First-principles data

rev-vdW-DF2 predicts that SnHfTe4 [C2/m, #12] has an enthalpy of formation of -0.43 eV/atom.

r2SCAN predicts that CaCo3SiGe3O12 [R-3] has a largest atomic spin magnetic moment of 2.607 μB.

r2SCAN predicts that Ba2Ag2Zn4GaPb [C2] (-2.4% uniaxial strain along [010]) has an atomic volume of 23.8 Å³/atom.

LDA gives BiScCa2O6 [Fm-3m, #225] an enthalpy of formation of -2.58 eV/atom.

PBEsol gives TiNiCu2 [P21/m] (+1% biaxial strain in the (001) plane, other dimensions held) an electronic density of states near the Fermi level (within about 0.2 eV) of 0.687 states/eV per atom, a ΔE vs. the undeformed cell of 2.905 meV/atom and a mean in-plane stress (negative in compression) of 3.706 GPa.

rev-vdW-DF2 gives Ge3Se2Te [P3m1] a Voigt–Reuss–Hill shear modulus of 26.63 GPa, an isotropic Young's modulus in the Voigt–Reuss–Hill (VRH) scheme of 65.33 GPa, an elastic constant C11 of 100.1 GPa, an elastic constant C12 of 22.58 GPa and an elastic constant C13 of 24.41 GPa.

LDA gives Ca2SbI [P3m1] an enthalpy of formation of -1.45 eV/atom.

HSE06+D3(BJ) predicts that ZrTi2S2Se4 [P3m1, #156] has a theoretical bandgap energy of 0.47 eV.

HSEsol gives Fe2Sr3O4F2 [I4/mmm, #139] an atomic volume of 13.6 Å³/atom.

PBEsol predicts that TaBiCa2O6 [Fm-3m, #225] has an enthalpy of formation of -2.31 eV/atom.

PET-MAD-S 1.6 (machine-learned potential) predicts that Ga5As2Bi3 [I-4m2, #119] has a min. optical phonon freq. at Γ (imag. as negative) of 40.71 cm^-1.

PBEsol predicts that Pb4GeSe2Te3 [I4mm, #107] (on the lattice of Pb4SnSe2Te3) has a theoretical bandgap energy of 0.57 eV.

PET-OMat-S (machine-learned potential) gives PtYCd2 [Cmcm, #63] (remark: without LO-TO splitting) an ω_max(Γ) of 154 cm^-1.

HSE06+D3 predicts that C6H12 [P2_1/c, #14] (at 3 GPa) has an a-axis length of 4.974 Å, a b-axis lattice constant of 10.46 Å, a lattice parameter c of 9.612 Å, a density of 1.224 g/cc, a mean NN distance of 1.090 Å and a shortest bond length from C to its first coordination sphere of 1.086 Å. When C6H12 (P21/c) is measured, a = 5.393 Å (single crystal, 110 K, single-crystal X-ray diffraction, on the paper's own axes).

HSE06 gives ZnCaSiGeN4 [I-4, #82] (-1% biaxial strain in the (001) plane) a theoretical direct gap Eg,dir of 4.035 eV, a ΔE vs. the undeformed cell of 1.013 meV/atom and a mean in-plane stress (negative in compression) of -1.353 GPa.

HSE06+D3 predicts that C5H5N3S [P-1] (remark: doubtful: two programs disagree under rVV10) has a b-axis lattice constant of 7.420 Å.

WC predicts that Co3RuW2 [R-3m, #166] has a magnetization M of 0.41 μ_B/atom.

SCAN predicts that AlB2-type CrB2 [P6/mmm] has an electronic density of states near the Fermi level (within about 0.2 eV) of 0.373 states/eV per atom, an average Fermi velocity of 3.478 10⁵ m/s, a spin polarization P close to the Fermi level of 65.66 % and a largest atomic spin magnetic moment of 2.189 μB. Measurements on it find an ordered moment of 0.5 μB (hexagonal C32 (AlB2-type), single crystal, for Cr, neutron scattering).

PBEsol predicts that Sc4YN5 [I4/m] has a theoretical bandgap energy of 0.00 eV.

HSE06 predicts that Al2Se3 [Pna21] (at 1.5 GPa) has a theoretical direct gap Eg,dir of 1.922 eV. Measurements on Al2Se3 (defect wurtzite, P63mc) at ambient pressure find a band gap of 3.1 eV (300 K).

MACE-MPA-0 (machine-learned potential) gives TiAl3-type Pt3V an atomic volume of 15.0 Å³/atom. Experimentally, it has a volume of 14.58 Å³/atom (diffraction).

PBEsol gives AlWBa2O6 [Fm-3m, #225] an enthalpy of formation of -2.81 eV/atom.

PBEsol gives VWO4 [I4_1md, #109] an enthalpy of formation of -2.22 eV/atom.

GLLB-SC predicts that Sr2Ca2SiGe [Imma] (+3% biaxial strain in the (001) plane, other dimensions held) has an effective mass of electrons of 0.36 m_e.